DFT results

When Ni (Fm-3m) is measured, the Debye temperature is 477 K (compiled low-temperature limit). r²SCAN gives fcc Ni an elastic Debye temperature of 521.2 K.
PBEsol predicts that Ca2Ti2MnO8 [C2/m] (+1% biaxial strain in the (001) plane) has a lowest optical phonon at the zone centre (negative if imaginary) of 85.67 cm⁻¹.
PBE gives tetragonal HfZrTi₂O₈ [I4̄] a density of 6.264 g/cm³, a mean distance to the nearest neighbour of 1.907 Å, a lattice constant a of 4.984 Å, a lattice constant c of 10.53 Å and a mean distance from the Ti site to its 4 nearest neighbours of 1.859 Å.
PET-OMat-S (machine-learned potential) gives monoclinic GeSi₂N₄ [Pm] (-1% equibiaxial strain in (100)) an energy relative to the unstrained cell of 2.940 meV/atom and a mean in-plane stress, positive in tension of -4.208 GPa.
In experiments on MnCoSi (TiNiSi type, Pnma), the ordered moment is 3 μB (for Mn, approximate). SCAN gives hexagonal MnCoSi [P6₃/mmc] a density of states within about 0.2 eV of the Fermi level of 0.605 states/eV per atom, a spin polarisation near the Fermi level of -29.05 % and a largest spin moment on one atom of 2.913 μB.
PBEsol predicts that orthorhombic HfMoTi₂O₈ [Cmmm] has a magnetic moment of 0.17 μB/atom.
r²SCAN gives monoclinic ordered TiSi₀.₅Ge₀.₅ [C2/m] (+2% equibiaxial strain in (001)) a volume of 15.6 Å³/atom.
Tersoff (force field) gives CSi5 [P-6m2] (+1% biaxial strain in the (0001) plane, other dimensions held) an energy relative to the unstrained cell of 2.673 meV/atom and a mean in-plane stress, positive in tension of 2.573 GPa.
In the lab, KCl (Fm-3m) shows a volume of 31.15 Å³/atom (diffraction). r²SCAN+rVV10 gives rock-salt KCl [Fm-3m] a volume of 30.3 Å³/atom.
PBE gives orthorhombic PdNiGeSi [Pmc2₁] a lattice constant a of 3.448 Å, a lattice constant b of 6.064 Å, a lattice constant c of 5.518 Å, a density of 7.652 g/cm³, a mean distance to the nearest neighbour of 2.377 Å and a shortest distance from Ni to its first shell of neighbours of 2.358 Å.
PBEsol predicts that tetragonal Li₆O₂ClBr [P4/mmm] (+1% equibiaxial strain in (001)) has a volume of 11.9 Å³/atom.
PBE predicts that tetragonal KLaHf₂O₆ [P4/mmm] has an electron effective mass of 0.56 m_e.
PBEsol gives cubic TiSiO₄ [F4̄3m] (input structure in space group F4̄3m) (remark: doubtful) a hole mass (harmonic mean over directions) of 1.624 m_e.
MACE-MPA-0 (machine-learned potential) gives PbO [Fm-3m] a longitudinal speed of sound in a polycrystal of 3.680 km/s, a transverse speed of sound in a polycrystal of 1.794 km/s and an elastic Debye temperature of 227.5 K.
PBEsol gives rhombohedral ordered Zr₀.₅Ti₀.₅N [R3̄m] a density of states within about 0.2 eV of the Fermi level of 0.386 states/eV per atom and a mean Fermi velocity of 6.854 10⁵ m/s.
r²SCAN gives Ga2AlAs2Sb [P3m1] (+0.5% uniaxial strain along [11-20]) a mean transverse strain of -0.112 %.
Experiment gives unstrained HfS2 (1T octahedral layered, P-3m1) a band gap of 1.96 eV. GW (G₀W₀@PBE) gives 1T-HfS₂ (+2% equibiaxial strain in (0001)) a calculated band gap of 2.01 eV.
PBE gives HfZrO4 [I41/a] (+1% uniaxial strain along [001], other dimensions held) an energy relative to the unstrained cell of 0.723 meV/atom and a uniaxial stress, positive in tension of 2.479 GPa.
r²SCAN+rVV10 gives trigonal ScAl₄GaN₆ [P3m1] a formation energy of -1.55 eV/atom.
rigid-ion Morse (force field) predicts that BaSr2Ge3O9 [P4/mmm] (remark: without LO-TO splitting) has a highest zone-center phonon of 728 cm-1.
r²SCAN+SOC predicts that TiTa2Nb2N5 [C2/m] (+2% biaxial strain in the (010) plane) has a density of states within about 0.2 eV of the Fermi level of 0.342 states/eV per atom.
RPBE predicts that orthorhombic ZrTaSi₂ [Pmmm] has a density of states within about 0.2 eV of the Fermi level of 0.523 states/eV per atom and a mean Fermi velocity of 5.716 10⁵ m/s.
PBE gives trigonal Ga₂AlN₃ [P3m1] (+2.4% (101̄0) biaxial strain, out-of-plane dimension fixed) an energy relative to the unstrained cell of 16.58 meV/atom and a mean in-plane stress, positive in tension of 9.401 GPa.
PBEsol predicts that monoclinic NiAu [C2/m] (-1% equibiaxial strain in (100)) has a longest distance from Ni to its first shell of neighbours of 2.738 Å and a strain normal to the (100) plane of 1.066 %.
LDA gives rhombohedral Ti₄TaC₂N₃ [R3m] a density of states within about 0.2 eV of the Fermi level of 0.359 states/eV per atom.
When unstrained Cs2HfI6 (Fm-3m) is measured, the volume is 43.46 Å³/atom (diffraction). r²SCAN gives vacancy-ordered double perovskite Cs₂HfI₆ (+2% equibiaxial strain in (110)) a volume of 47.0 Å³/atom.
PBEsol predicts that NaH2Sb3O9 [P-1] has a volume of 13.1 Å³/atom.
rigid-ion Morse (force field) predicts that orthorhombic ordered Ge₀.₅Si₀.₅O₂ [Cmmm] (-1% equibiaxial strain in (001)) has an energy relative to the unstrained cell of 2.721 meV/atom and a mean in-plane stress, positive in tension of -5.041 GPa.
WC predicts that orthorhombic ordered Ti₀.₅Hf₀.₅Si [Pmmm] has a density of states within about 0.2 eV of the Fermi level of 0.479 states/eV per atom and a mean Fermi velocity of 4.809 10⁵ m/s.
Experiment gives InN (P63mc) a volume of 15.39 Å³/atom (diffraction). LDA gives rocksalt InN [Fm3̄m] a volume of 12.3 Å³/atom.
HSE06@PBE gives tetragonal BaSrHf₂O₆ [P4/mmm] (+1.6% equibiaxial strain in (001)) a calculated smallest direct gap of 5.550 eV.
LDA predicts that tetragonal AlCoNi [I4mm] has a magnetic moment of 0.17 μB/atom.